Q: What does GGA-PBEsol give for ScNbRuRh [F-43m]?
A: The bulk modulus is 201 GPa.

Q: What does GGA-PBEsol give for the (001) Fe$_2$PdNi$_6$ surface [C2/m] (21.4 Å film)?
A: The surface energy is 2.94 J/m².

Q: What does OFR2 give for the W$_{Mg}$ defect in MgCN$_2$ [R-3m] (1 in 13)?
A: The net spin moment of the cell is 1.998 μB and the largest spin moment on one atom is 1.558 μB.

Q: What does r2SCAN meta-GGA give for the (110) RhCo$_2$Ni surface [P4mm] (7.2 Å film)?
A: The net moment is 1.45 μB per atom.

Q: What does MACE-MPA-0 (machine-learned potential) give for Sr$_3$SiN$_3$ [R-3]?
A: The shear modulus (Hill average) is 39.65 GPa, the Young's modulus (Hill average) is 96.99 GPa, the elastic constant C11 is 123.7 GPa, the elastic constant C12 is 39.97 GPa, the elastic constant C13 is 26.75 GPa and the elastic constant C33 is 97.50 GPa.

Q: What does MS-B86bl give for the (100) Ca$_4$FeO$_5$ surface [I4/m] (14.7 Å film)?
A: The ionization potential is 1.69 eV.

Q: What does r2SCAN meta-GGA give for the (101) delta′-Ti$_2$N surface (7.4 Å film)?
A: The surface energy is 2.62 J/m².

Task: estimate the HSEsol result for the (010) Ta$_4$W$_3$ surface [Cm] (8.0 Å film).
Answer: work function 4.04 eV

Q: What does GGA-PBEsol give for DyMn$_2$Ge$_2$ [I4/mmm]?
A: The volume is 16.1 Å³ per atom.

Q: What does rVV10 give for a 2D sheet of Hf$_3$S$_2$SeTe$_3$ [P31m] (1 layer) (remark: doubtful)?
A: The work function is 4.76 eV.

Task: estimate the r2SCAN meta-GGA result for tin-site rhenium in chalcopyrite zinc tin diarsenide [I-42d] (1-in-8 replacement).
Answer: net spin moment of the cell 1 μB and largest spin moment on one atom 0.580 μB

Q: What does GGA-PBEsol give for Ti2Co3Pt3 [R-3m]?
A: The energy of formation is -0.58 eV per atom.

Q: What does r2SCAN meta-GGA give for the (100) WRu$_3$ surface [I4/mmm] (7.6 Å film)?
A: The mean distance to the nearest neighbour is 2.581 Å, the distance between the film's outermost nuclei is 5.750 Å and the shortest distance between two atoms is 2.545 Å.

Q: What does HSE06 hybrid DFT give for MgPb$_7$Se$_4$S$_4$ [Cm] (remark: doubtful: it includes the strain energy of another functional's geometry)?
A: The energy of mixing from MgPb7Se8 and MgPb7S8 in the C2/m structure is 6.967 meV/atom.

Task: estimate the PET-OMAD-S (machine-learned potential) result for Ga substituting for In in AgInSn [F-43m] (1 in 8).
Answer: substitution energy 0.19 eV

Q: What does r2SCAN meta-GGA give for the (0001) TaZn$_3$ surface [P6$_3$/mmc] (20.0 Å film)?
A: The work function is 4.30 eV.

Task: estimate the r2SCAN meta-GGA result for a neutral Ru vacancy in Ru2CoPtAl4 [Cmmm] (32-atom cell, from the pure elements).
Answer: defect formation energy 2.13 eV

Task: estimate the GGA-PBEsol result for the Pt$_{Ni}$ defect in RhNi$_2$Zn$_3$ [P4/mmm] (1 in 8).
Answer: substitution energy -0.53 eV

Q: What does r²SCAN+D3(BJ) give for Hf$_2$Pt$_2$S$_3$Se$_5$ [Cm] (remark: doubtful)?
A: The hole mass (harmonic mean over directions) is 0.635 m_e.

Task: estimate the r2SCAN meta-GGA result for the In$_{Sn}$ defect in Ti$_3$Sn [Pm-3m] (1 in 8).
Answer: lattice constant a 4.154 Å, mean distance from the doped site to its 12 nearest neighbours 2.942 Å and change in volume per atom -0.021 %

Q: What does rVV10 give for Si$_2$SSe$_3$ [Cm]?
A: The energy of formation is -0.44 eV per atom.

Q: What does PET-OMAD-S (machine-learned potential) give for Ta$_2$W$_4$GaB$_7$ [C2]?
A: The energy of formation is -0.28 eV per atom.

Task: estimate the GGA-PBEsol result for Ag$_2$ZnIn [I4/mmm].
Answer: elastic Debye temperature 182.7 K

Q: What does GGA-PBEsol give for Pd$_2$Pt$_8$Ag [C2/m]?
A: The volume is 15.0 Å³ per atom.

Q: What does DFT-LDA give for a neutral Se-on-Rh antisite in NaRhSe2 [R-3m] (28-atom cell)?
A: The calculated widest gap near the Fermi level is 0.521 eV and the calculated gap between filled and empty levels is 0.000 eV.

Task: estimate the vdW-DF result for the V$_{N}^{×}$ defect (site 1 of 3) in In$_2$Al$_2$N$_3$P [Pm] (32-atom cell, from the pure elements) (remark: doubtful: it includes the strain energy of another functional's geometry).
Answer: defect formation energy 0.83 eV

Q: What does WC give for a neutral F vacancy in AgVF6 [R-3] (32-atom cell)?
A: The net spin moment of the cell is 1 μB and the largest spin moment on one atom is 0.732 μB.

Task: estimate the HSE06 hybrid DFT result for the V$_{S}^{×}$ defect (site 1 of 3) in HgZn$_3$S$_3$Te [R3m] (32-atom cell) (remark: doubtful: the k-mesh, or the interpolation on it, may be too coarse).
Answer: net spin moment of the cell 0.500 μB and largest spin moment on one atom 0.054 μB

Task: estimate the HSE06 hybrid DFT result for Sc substituting for Sr (6-fold site) in Sr2Ta2O7 [Cmcm] (12.5% Sc).
Answer: calculated widest gap near the Fermi level 4.282 eV and calculated gap between filled and empty levels 0.000 eV
Measurements on undoped Sr2Ta2O7 (Cmcm) find a band gap of 4.6 eV.

Q: What does PET-OMAD-S (machine-learned potential) give for Pd$_6$Te$_5$S [R32]?
A: The transverse speed of sound in a polycrystal is 1.225 km/s and the elastic Debye temperature is 152.2 K.

Task: estimate the r2SCAN meta-GGA result for Re substituting for Cu in CuBS2 [I-42d] (1 in 8).
Answer: substitution energy 4.18 eV

Task: estimate the r²SCAN+SOC result for the (11-20) surface of Cs5AuAs2 [R-3m] (15.3 Å film) (remark: doubtful: it includes the strain energy of another functional's geometry).
Answer: surface energy 0.29 J/m²